DFT results

crystal, symmetry, system, functional, calculated E_gap [eV], experimental value
ordered Al₀.₅Ga₀.₅P₀.₇₅As₀.₂₅, Pm, -, GGA-PBE, 1.23, -
BiInS₂, P3m1, -, rev-vdW-DF2, 1.06, -
ordered Mg₀.₂₅Zn₀.₇₅S₀.₅Se₀.₅, Pm, -, GGA-PBEsol, 1.47, -
Al₂GaIn₃N₆, Cm, -1.2% biaxial strain in the (001) plane, rev-vdW-DF2, 0.92, -
SnPbO₃, P4mm, -, GW (G0W0 from PBE), 2.49, "SnPbO3 (Fd-3m): band gap 2.8 eV (powder, UV-vis diffuse reflectance)"
MnP-type MoAs, -, -, GGA-PBE, 0.00, -
PbBr₂, P4₂/mnm, -, LAK, 3.15, "PbBr2 (Pnma): optical gap 3.93 eV (8 K, two-photon excitation spectroscopy)"
rock-salt GaN, Fm3̄m, +1.6% uniaxial strain along [111], PW91, 0.24, "unstrained GaN (wurtzite, P63mc): band gap 3.4 eV (at Γ)"
YAl2InN4, P2/m, -, GGA-PBEsol, 1.39, -
ordered W₀.₅Mo₀.₅S₁.₅Te₀.₅, P3m1, -, GW (G0W0 from PBE), 0.95, -
ScSbSeTe2, R3m, -2% biaxial strain in the (0001) plane, vdW-DF-cx, 0.00, -
MoSSe, -, "sheet, +1% biaxial strain in its plane", GFN1-xTB (tight binding), 1.08, -
4H-ZnS, -, +4.5% shear strain between [11-20] and [1-100], DFT-LDA, 1.92, "unstrained ZnS (4H, P63mc): band gap 3.85 eV"
AgNO₃, R3̄c, -, PBE+D3(BJ), 1.70, -
Al₂B₃N₄Sb, Cm, on the lattice of Al2B3N4As, DFT-LDA, 0.00, -
CrNaK₃Cl₆, R3̄m, at 2 GPa, DFT-LDA, 0.00, -
AlGa₂PAs₂, I4̄m2, -, HSE06@PBE, 2.10, -
KNaFeF4, I4mm, +2% uniaxial strain along [001], DFT-LDA, 0.00, -
AgAuMg₂, Fm3̄m, "+3% biaxial strain in the (111) plane, other dimensions held", revPBE, 0.00, -
Al4SbAs3, P3m1, -, r²SCAN, 1.03, -
BiSbSTe₂, R3m, -, GLLB-SC, 0.33, -
CdTiN2, R-3m, -, GLLB-SC, 1.93, -
wurtzite ZnO, P63mc, -1.5% uniaxial strain along [11-20], HSE06@PBE, 2.55, unstrained ZnO (P63mc): band gap 3.37 eV (300 K)
Ga₂NP, P3m1, P3m1 order with 50% unlike pairs, GGA-PBE, 0.00, -
A-type Y₂O₃, -, "+2% biaxial strain in the (10-10) plane, other dimensions held", r²SCAN, 4.63, unstrained Y2O3 (Ia-3): band gap 5.5 eV
SrCd2As2, P-3m1, -, rSCAN, 0.62, -
InB₃N₄, P6̄m2, -, GGA-PBE, 0.24, -
ordered RbO₃I₀.₅Br₀.₅, R3m, +1.5% biaxial strain in the (10-10) plane, DFT-LDA, 2.43, -
ordered Sn₀.₂₅Ge₀.₂₅Si₀.₅O₂, Pm, -2.25% biaxial strain in the (100) plane, HSE06@PBE, 4.67, -
Pb₂BaAs₂O₈, P1, +1% biaxial strain in the (010) plane, PBE0@PBE, 5.39, -
VInP₂I₂, P6̄m2, -, vdW-DF-cx, 0.00, -
TiPbN₂, R3̄m, -, r²SCAN, 0.00, -